Calculated properties

B2 IrAl (space group Pm-3m)
functional: r²SCAN
remark: doubtful
density of states N(E) averaged over approximately EF ± 0.4 eV: 0.244 states/eV per atom

rock-salt ZrN (space group Fm-3m)
functional: PBEsol
density of states N(E) averaged over approximately EF ± 0.4 eV: 0.327 states/eV per atom
arithmetic mean of the Voigt and Reuss shear moduli: 159.1 GPa
Young's modulus (Voigt–Reuss–Hill average): 399.0 GPa
C11: 579.8 GPa
C12: 115.4 GPa
C44: 123.0 GPa
lab value: shear modulus = 157 GPa (cubic rocksalt), Young's modulus = 510 GPa (fcc), C11 = 471 GPa (295 K, neutron scattering), C12 = 88 GPa (295 K, neutron scattering), C44 = 138 GPa (295 K, neutron scattering)

MoAu (space group Pm-3m)
functional: r²SCAN
density of states N(E) averaged over approximately EF ± 0.4 eV: 1.301 states/eV per atom
alloy formation energy referenced to the Im-3m phases of molybdenum and gold: 636.4 meV atom⁻¹

fluorite-type NbH2 (space group Fm-3m)
functional: PBE
density of states N(E) averaged over approximately EF ± 0.4 eV: 0.356 states/eV per atom
arithmetic mean of the Voigt and Reuss shear moduli: 79.95 GPa
Young's modulus (Voigt–Reuss–Hill average): 208.8 GPa
C11: 272.0 GPa
C12: 132.9 GPa
C44: 87.72 GPa

Hf3TiC4 (space group Pm-3m)
functional: r²SCAN
density of states N(E) averaged over approximately EF ± 0.4 eV: 0.132 states/eV per atom

B2 NiAl
functional: LDA (VWN)
density of states N(E) averaged over approximately EF ± 0.4 eV: 0.419 states/eV per atom

hcp Al
functional: LDA
density of states N(E) averaged over approximately EF ± 0.4 eV: 0.405 states/eV per atom

fcc Ag
functional: WC
density of states N(E) averaged over approximately EF ± 0.4 eV: 0.278 states/eV per atom

Ga4Sb3P (space group P-43m)
functional: PBEsol
density of states N(E) averaged over approximately EF ± 0.4 eV: 0.040 states/eV per atom
arithmetic mean of the Voigt and Reuss shear moduli: 34.12 GPa
Young's modulus (Voigt–Reuss–Hill average): 85.46 GPa
ω_max(Γ) of the simulation cell: 306.5 cm^-1
enthalpy of mixing ΔH_mix from the F-43m end members GaSb and GaP: 48.28 meV atom⁻¹
Voigt-Reuss-Hill Poisson ratio ν_VRH: 0.252

CoRuAl2 (space group P4/mmm), SL with (m, n) = (2, 2)
functional: PBE
density of states N(E) averaged over approximately EF ± 0.4 eV: 0.587 states/eV per atom

B2 RhAl
functional: AM05
density of states N(E) averaged over approximately EF ± 0.4 eV: 0.320 states/eV per atom

Sm-type Li
functional: WC
density of states N(E) averaged over approximately EF ± 0.4 eV: 0.469 states/eV per atom
direction-averaged ωp: 6.527 eV
ωp (basal plane): 6.439 eV
Drude ħω_p (c-axis component): 6.699 eV
directionally averaged resistivity–mean free path product: 9.604 10⁻¹⁶ Ω m²
in-plane ρλ product: 9.734 10⁻¹⁶ Ω m²
lab value: Li (Im-3m): plasma energy = 6.4 eV (by fitting optical data), plasma energy = 6.4 eV (Drude fit to optical data)

Ti2CN (space group P4/mmm), SL with (m, n) = (1, 1)
functional: PBE
density of states N(E) averaged over approximately EF ± 0.4 eV: 0.314 states/eV per atom

Ta (space group Im-3m)
functional: PBEsol
density of states N(E) averaged over approximately EF ± 0.4 eV: 1.273 states/eV per atom
direction-averaged ωp: 9.101 eV
directionally averaged resistivity–mean free path product: 4.124 10⁻¹⁶ Ω m²
lab value: plasma energy = 7.2 eV (295 K, Drude fit)

Pt6ZnSn (space group Fm-3m)
functional: optB88-vdW
density of states N(E) averaged over approximately EF ± 0.4 eV: 0.593 states/eV per atom

ZrTiC2 (space group P4/mmm)
functional: PBEsol
density of states N(E) averaged over approximately EF ± 0.4 eV: 0.169 states/eV per atom
arithmetic mean of the Voigt and Reuss shear moduli: 175.0 GPa
Young's modulus (Voigt–Reuss–Hill average): 423.4 GPa
ω_max(Γ) of the simulation cell: 641.3 cm^-1
enthalpy of mixing ΔH_mix from the Fm-3m end members ZrC and TiC: 99.35 meV atom⁻¹
Voigt-Reuss-Hill Poisson ratio ν_VRH: 0.209